At the r2SCAN level, Ca1 La4 Se5 [I4/m, #87] shows a unit-cell parameter a of 9.599 angstrom and a unit-cell edge length c of 6.082 angstrom.
According to r2SCAN, an Ag_Mo center in Cr1 Mo1 Nb1 Ta1 [F-43m, #216] (substituted fraction x = 1/8) has a unit-cell parameter a of 6.321 angstrom, an average of the 8 shortest interatomic distances from the doping site of 2.780 angstrom and a change in average atomic volume of 0.428 %.
At the r²SCAN+D3(BJ) level, Cu1 I6 Zr1 [C2, #5] shows a unit-cell parameter a of 7.198 angstrom, a b lattice parameter of 12.80 angstrom and a unit-cell edge length c of 6.911 angstrom.
At the r2SCAN level, a Sn_Sb center in Ca1 Sb1 Sr1 [I4/mmm, #139] (substituted fraction x = 1/10) shows a unit-cell parameter a of 4.886 angstrom, a unit-cell edge length c of 17.38 angstrom, an average of the 9 shortest interatomic distances from the doping site of 3.394 angstrom and a change in average atomic volume of -0.035 %.
At the r²SCAN+D3(BJ) level, P substituting for S (site 4 of 4) in TaWS4 [R3m] (1 in 16) shows a unit-cell parameter a of 3.251 angstrom, a unit-cell edge length c of 36.44 angstrom, an average of the 3 shortest interatomic distances from the doping site of 2.438 angstrom and a change in average atomic volume of -0.053 %.
According to r2SCAN, a Si_C center in anti-CdI2-type Ta2C (substituted fraction x = 1/9) has a unit-cell parameter a of 3.148 angstrom, a unit-cell edge length c of 4.977 angstrom, an average of the 6 shortest interatomic distances from the doping site of 2.351 angstrom and a change in average atomic volume of 3.181 %.
In experiments on NiC4N2H8O4 (C2/m), a = 7.571, b = 8.345, c = 5.397 Å (293 K, X-ray diffraction, on the paper's own axes). At the r²SCAN+rVV10 level, NiC4N2H8O4 [C2/m] shows a unit-cell parameter a of 7.515 angstrom, a b lattice parameter of 8.232 angstrom and a unit-cell edge length c of 5.370 angstrom.
According to r2SCAN, Fe2 Mo1 Pt3 [P4/mmm, #123] has a unit-cell parameter a of 2.724 angstrom, a unit-cell edge length c of 11.57 angstrom, a D_calc of 15.33 g cm⁻³, a ⟨dNN⟩ of 2.702 angstrom and a minimum interatomic distance of 2.682 angstrom.
At the r2SCAN level, a Sc_Y center in Bi1 Ir1 Y1 [P31m, #157] (substituted fraction x = 1/9) shows a unit-cell parameter a of 7.592 angstrom, a unit-cell edge length c of 3.996 angstrom, an average of the 11 shortest interatomic distances from the doping site of 3.097 angstrom and a change in average atomic volume of -1.096 %.
According to r2SCAN, a Hg_Au center (next to 4 Ag and 8 Au) in Ag4 Au5 [I4/mmm, #139] (substituted fraction x = 1/15) has a unit-cell parameter a of 8.737 angstrom, a unit-cell edge length c of 4.132 angstrom, an average of the 12 shortest interatomic distances from the doping site of 2.939 angstrom and a change in average atomic volume of 0.894 %.
According to r2SCAN, Al2 Ni2 Zn1 [P-3m1, #164] has a unit-cell parameter a of 4.000 angstrom and a unit-cell edge length c of 4.876 angstrom.
At the PBEsol level, Fe2Co2Ni [I4mm] shows a unit-cell parameter a of 2.457 angstrom, a unit-cell edge length c of 17.72 angstrom, a D_calc of 8.950 g cm⁻³, a ⟨dNN⟩ of 2.453 angstrom and a minimum interatomic distance of 2.448 angstrom.